Computed values

Q: What does DFT-PBEsol give for In3Te2S2 (space group P-1)?
A: The atomic volume is 25.9 A^3/atom.

Q: What does DFT-PBEsol give for rhombohedral Pb4GeTe5 (space group R-3m, rhombohedral)?
A: The atomic volume is 31.7 A^3/atom.

Task: estimate the DFT-HSE06 result for orthorhombic ordered AgCl0.5Br0.5 (space group Fmm2, orthorhombic).
Answer: atomic volume 32.8 A^3/atom

Task: estimate the DFT-PBEsol result for monoclinic Fe-Pd compound Fe2Pd5 (space group C2/c, monoclinic).
Answer: atomic volume 13.9 A^3/atom

Task: estimate the r2SCAN+rVV10 result for tetragonal nickel aluminum selenide Ni5AlSe2 (space group I4/mmm, tetragonal).
Answer: atomic volume 14.3 A^3/atom

Task: estimate the DFT-r2SCAN result for orthorhombic Fe-Cu-Pt-Pd compound FeCuPt3Pd4 (space group Fmm2, orthorhombic).
Answer: atomic volume 14.5 A^3/atom

Task: estimate the MACE-MPA-0+D3(BJ) (machine-learned potential) result for hexagonal Ca3Ag3AsP2 (space group P-6, hexagonal).
Answer: atomic volume 19.8 A^3/atom

Task: estimate the PET-OMat-S (machine-learned potential) result for orthorhombic tantalum germanide TaGe2 (space group Fmmm, orthorhombic).
Answer: atomic volume 16.5 A^3/atom
Experiment gives TaGe2 (P6222) a volume of 15.79 Å³/atom (diffraction).

Q: What does SG4 give for orthorhombic cadmium actinium oxide CdAc2O4 (space group Fmmm, orthorhombic)?
A: The atomic volume is 16.5 A^3/atom.

Q: What does DFT-r2SCAN give for hexagonal TaMo3C2N2 (space group P-6m2, hexagonal)?
A: The atomic volume is 10.4 A^3/atom.

Q: What does DFT-r2SCAN give for orthorhombic La-Pt-Ga-Al compound LaPtGa2Al (space group Imm2, orthorhombic)?
A: The atomic volume is 20.0 A^3/atom.

Task: estimate the DFT-PBEsol result for monoclinic lead titanium oxide PbTi3O7 (space group P21/m, monoclinic).
Answer: atomic volume 12.1 A^3/atom

Task: estimate the r2SCAN+rVV10 result for PtTa2Se6 (space group C2/m).
Answer: atomic volume 22.3 A^3/atom

Task: estimate the DFT-r2SCAN result for monoclinic scandium hafnium zirconium oxide Sc6HfZrO2 (space group Cm, monoclinic).
Answer: atomic volume 19.0 A^3/atom

Q: What does DFT (LDA) give for orthorhombic zirconium aluminum oxide Zr3AlO (space group Cmcm, orthorhombic)?
A: The atomic volume is 16.4 A^3/atom.

Task: estimate the DFT-r2SCAN result for orthorhombic sodium lithium bismuth oxide Na2LiBiO4 (space group Fmmm, orthorhombic).
Answer: atomic volume 12.5 A^3/atom

Task: estimate the AM05 result for monoclinic BaPdSeS (space group P21/m, monoclinic).
Answer: atomic volume 26.6 A^3/atom

Task: estimate the DFT-r2SCAN result for tetragonal AgTeCl5F (space group I4mm, tetragonal).
Answer: atomic volume 30.1 A^3/atom

Q: What does Stillinger-Weber (force field) give for Cd3ZnSTeSe2 (space group Amm2)?
A: The atomic volume is 27.0 A^3/atom.

Q: What does DFT-PBEsol give for monoclinic Mn-Pd-Ag compound Mn2Pd6Ag (space group C2/m, monoclinic) (remark: not the ground state)?
A: The atomic volume is 14.7 A^3/atom.

Q: What does PET-OMat-S (machine-learned potential) give for tetragonal Ru-Cu-Au compound RuCu4Au4 (space group I4/mmm, tetragonal) (remark: doubtful: it relaxed to a cell whose proportions differ from the given one's by over 8%)?
A: The atomic volume is 15.0 A^3/atom.

Task: estimate the DFT-PBEsol result for YHf4Co5 (space group P4/mmm).
Answer: atomic volume 15.6 A^3/atom

Task: estimate the DFT-PBEsol result for Y5Bi4Se (space group I4/m).
Answer: atomic volume 28.9 A^3/atom

Task: estimate the PET-MAD-S 1.6 (machine-learned potential) result for orthorhombic ordered Cd0.6Hg0.4Se (space group Imm2, orthorhombic).
Answer: atomic volume 29.2 A^3/atom